Computed values

Task: estimate the SevenNet-0+D3(BJ) (machine-learned potential) result for tetragonal Ga4PSb3 (P-4m2, tetragonal).
Answer: minimum optical phonon frequency ω_min at the Γ point (imaginary modes negative) 41.82 cm-1

Task: estimate the GFN1-xTB (tight binding) result for SnSi2Ge3 (I-4m2) (+0.75% biaxial strain in the (001) plane).
Answer: minimum optical phonon frequency ω_min at the Γ point (imaginary modes negative) 47.48 cm-1

Q: What does PET-OMat-S+D3(BJ) (machine-learned potential) give for trigonal Bi2Sb2SnTe7 (P-3m1, trigonal) (at 0.5 GPa)?
A: The minimum optical phonon frequency ω_min at the Γ point (imaginary modes negative) is 20.41 cm-1.

Task: estimate the RPBE result for an ultrathin sheet of indium(II) selenide.
Answer: minimum optical phonon frequency ω_min at the Γ point (imaginary modes negative) 36.84 cm-1

Q: What does PET-OMat-S (machine-learned potential) give for orthorhombic lead zirconium oxide (Amm2, orthorhombic)?
A: The minimum optical phonon frequency ω_min at the Γ point (imaginary modes negative) is -66.08 cm-1.

Q: What does rigid-ion Morse (force field) give for monoclinic MgO6Ti2Zn (Cm, monoclinic) (remark: doubtful: it relaxed to a cell whose proportions differ from the given one's by over 8%)?
A: The minimum optical phonon frequency ω_min at the Γ point (imaginary modes negative) is 113.9 cm-1.

Q: What does LDA give for rhombohedral AsGaInP (R3m, rhombohedral) ((0001)-plane biaxial strain: +2.4%, cell clamped out of plane)?
A: The minimum optical phonon frequency ω_min at the Γ point (imaginary modes negative) is 57.07 cm-1.

Task: estimate the MACE-MPA-0 (machine-learned potential) result for NiMoP2 (P63/mmc) (+2.4% uniaxial strain along [0001], other dimensions held).
Answer: minimum optical phonon frequency ω_min at the Γ point (imaginary modes negative) 83.31 cm-1

Q: What does PET-OMat-S (machine-learned potential) give for HgMnTe2 (R3m) (remark: not the ground state)?
A: The minimum optical phonon frequency ω_min at the Γ point (imaginary modes negative) is 27.41 cm-1.

Q: What does MACE-MPA-0 (machine-learned potential) give for Cd2Sn4S3Se3 (P2/m)?
A: The minimum optical phonon frequency ω_min at the Γ point (imaginary modes negative) is -47.47 cm-1.

Q: What does PET-OMat-S+D3(BJ) (machine-learned potential) give for InGaSe2 (R3m) (+3% biaxial strain in the (0001) plane, other dimensions held)?
A: The minimum optical phonon frequency ω_min at the Γ point (imaginary modes negative) is 40.18 cm-1.

Task: estimate the PBE result for dhcp aluminium.
Answer: minimum optical phonon frequency ω_min at the Γ point (imaginary modes negative) 74.41 cm-1

Q: What does r2SCAN give for hexagonal silicon dioxide (P6_522, hexagonal) (+1.5% axial strain in the [0001] direction)?
A: The minimum optical phonon frequency ω_min at the Γ point (imaginary modes negative) is -45.19 cm-1, the relative permittivity εr (electronic contribution, averaged over directions) is 1.934, the isotropically averaged refractive index n(λ → ∞) is 1.391 and the optical anisotropy Δn (ne − no) is 0.010.
In the lab, unstrained SiO2 (amorphous) shows an electronic permittivity of 2.15 (high-frequency dielectric constant). In the lab, unstrained SiO2 (quartz, P3121) shows a refractive index of 1.55 (visible range) and a size of the birefringence of 0.009 (amethyst quartz).

Q: What does Tersoff (force field) give for tetragonal GeSi5 (I-4m2, tetragonal) ((110)-plane biaxial strain: -1.5%, cell clamped out of plane)?
A: The minimum optical phonon frequency ω_min at the Γ point (imaginary modes negative) is 166.0 cm-1.

Task: estimate the PBE result for CsCl-type InPd (+2% isotropic strain within the (001) plane).
Answer: minimum optical phonon frequency ω_min at the Γ point (imaginary modes negative) 122.2 cm-1

Task: estimate the PBE result for tetragonal palladium(II) sulfide (P4_2/mmc, tetragonal).
Answer: minimum optical phonon frequency ω_min at the Γ point (imaginary modes negative) 108.8 cm-1

Task: estimate the PBEsol result for orthorhombic perovskite strontium hafnium oxide (Pnma, orthorhombic).
Answer: minimum optical phonon frequency ω_min at the Γ point (imaginary modes negative) 85.63 cm-1, relative permittivity εr (electronic contribution, averaged over directions) 4.435 and isotropically averaged refractive index n(λ → ∞) 2.106

Q: What does PBE give for ideal beta-cristobalite GeO2 (Fd-3m)?
A: The minimum optical phonon frequency ω_min at the Γ point (imaginary modes negative) is -156.4 cm-1, the relative permittivity εr (electronic contribution, averaged over directions) is 2.415, the isotropically averaged refractive index n(λ → ∞) is 1.554 and the optical anisotropy Δn (ne − no) is 0.000.
As measured, GeO2 (P42/mnm) has an electronic permittivity of 4.4 (along c). As measured, GeO2 (amorphous) has a refractive index of 1.607 (at 589 nm). As measured, GeO2 (hexagonal, P3121) has a size of the birefringence of 0.04.

Task: estimate the PBE result for Cs2AgGaCl6 (P-3m1).
Answer: minimum optical phonon frequency ω_min at the Γ point (imaginary modes negative) 33.64 cm-1

Q: What does PBEsol give for cubic LaMgOsY (F-43m, cubic)?
A: The minimum optical phonon frequency ω_min at the Γ point (imaginary modes negative) is 68.87 cm-1.

Task: estimate the PBE result for trigonal Ge3Si (P3m1, trigonal) (+5.4% shear, axes [1-100] and [0001]).
Answer: minimum optical phonon frequency ω_min at the Γ point (imaginary modes negative) 62.25 cm-1

Task: estimate the PBE result for orthorhombic AlAs4Ga3 (Pmm2, orthorhombic).
Answer: minimum optical phonon frequency ω_min at the Γ point (imaginary modes negative) 71.98 cm-1

Task: estimate the PBEsol result for antifluorite dimagnesium plumbide (+3% axial strain in the [001] direction).
Answer: minimum optical phonon frequency ω_min at the Γ point (imaginary modes negative) 167.9 cm-1

Task: estimate the MACE-MPA-0 (machine-learned potential) result for calcite-type aluminium orthoborate.
Answer: minimum optical phonon frequency ω_min at the Γ point (imaginary modes negative) 283.6 cm-1